DFT results

Compound	Space group	System	Functional	Remark	Result	lab value
tetragonal BaRu₂SiP	I4mm, No. 107	-	GGA-PBEsol	-	resistivity at 300 K 18.8 μΩ cm	-
AgPSnS4	Imma	-	PET-OMAD-S (machine-learned potential)	-	energy of formation -0.20 eV per atom	-
orthorhombic PtPdAgIn	Pmmm, No. 47	-	HSEsol	-	theoretical band gap 0.00 eV	-
Cs2ThBr5I	I4mm	+1.6% uniaxial strain along [100], other dimensions held	r²SCAN	-	theoretical band gap 4.02 eV	-
monoclinic MnFeAs₄	P2/m, No. 10	-	GGA-PBEsol	-	lattice constant a 5.291 Å; lattice constant b 2.848 Å; lattice constant c 5.977 Å; density 7.568 g/cm³; mean distance to the nearest neighbour 2.349 Å; mean distance from Fe to its 6 nearest neighbours 2.346 Å	-
hexagonal Mo₂ZnC	P6̄m2, No. 187	-	BLYP	-	density of states within about 0.2 eV of the Fermi level 0.511 states/eV per atom; mean Fermi velocity 2.698 10⁵ m/s	-
trigonal CsKNaP	P3̄m1, No. 164	-	DSH	-	theoretical smallest direct gap 1.161 eV	-
tetragonal Ba₄PBiO	I4mm, No. 107	[100], [001] shear strain component = +1.5%	r²SCAN	-	theoretical smallest direct gap 0.898 eV	-
tetragonal Rh₂PdSi₂	P4/mbm, No. 127	-	r²SCAN	-	density of states within about 0.2 eV of the Fermi level 0.373 states/eV per atom	-
triclinic FeN₄	P1̄, No. 2	(001) in-plane biaxial strain of -1%	HSE	-	largest spin moment on one atom 0.001 μB	-
tetragonal Cs₂TaOF₅	I4mm, No. 107	-	r²SCAN+D3(BJ)-ATM	without LO-TO splitting	top optical phonon 884 cm⁻¹	-
SrTiP2O8	P-3	-	BLYP	-	theoretical band gap 2.40 eV	SrTiP2O8 (phase not stated): optical gap 3.6 eV (UV absorption edge, UV-Vis absorption)
Pb4SSe2Te	R3m	-	HSE	-	volume 29.8 Å³ per atom	-
LiTlCl2	Cmcm	+3% biaxial strain in the (010) plane	HSE	-	theoretical band gap 4.40 eV	-
Al3PAs2	P3m1	at 6 GPa	HSE06+BSE	-	refractive index at 589 nm with excitons 3.195	-
cubic NbO	Pm3̄m, No. 221	-0.5% uniaxial strain parallel to [111]	GGA-PBEsol	-	resistivity from phonons at 300 K (in the basal plane) 14.59 μΩ cm; resistivity from phonons at 300 K (along c) 14.51 μΩ cm; electron-phonon coupling constant λ 0.465; electrons' mean free path at 300 K 9.183 nm	unstrained NbO (Pm-3m): resistivity 20 μΩ cm (300 K, approximate, NbOx with x 0.98 to 1.02), resistivity 21 μΩ cm (295 K)